Crystal  Space group  Case  expt.  Theory  Result
Cs2Ni2Cl3I3  Cm  spins ferromagnetic  -  HSE03  calculated E$_{gap}$ 2.56 eV
gray Se  -  +1% axial strain in the [11$\bar{2}$0] direction  unstrained Se (P3121): volume 26.10 Å³/atom (diffraction)  MACE-MPA-0+D3(BJ) (machine-learned potential)  volume 28.8 Å^3/atom